compound	symmetry	theory	V/N [A^3/atom]	experiment
rhombohedral zirconium aluminum carbide (Zr3Al4C6)	R-3m	DFT-r2SCAN	12.2	Zr3Al4C6 (R3m): volume = 11.97 Å³/atom (diffraction)
La2CoO4	P42/ncm	r2SCAN+U	13.9	La2CoO4 (Cmce): volume = 13.50 Å³/atom (diffraction)
tetragonal copper indium aluminum telluride (Cu2InAlTe4)	I-42m	r2SCAN+rVV10	28.4	-
monoclinic strontium indium tin sulfide (Sr2In2SnS7)	P2_1/m	r2SCAN+rVV10	23.2	-
monoclinic NaCo2(SeO4)2(OH)·H2O	Cm	r2SCAN+rVV10	10.5	-
Pd5SnTe2	Pbam	DFT-r2SCAN	18.5	-
hexagonal SrOHCl	P6_3mc	HSE06+D3	17.9	-
Hf6NiTe2	P-62m	DFT-r2SCAN	20.4	-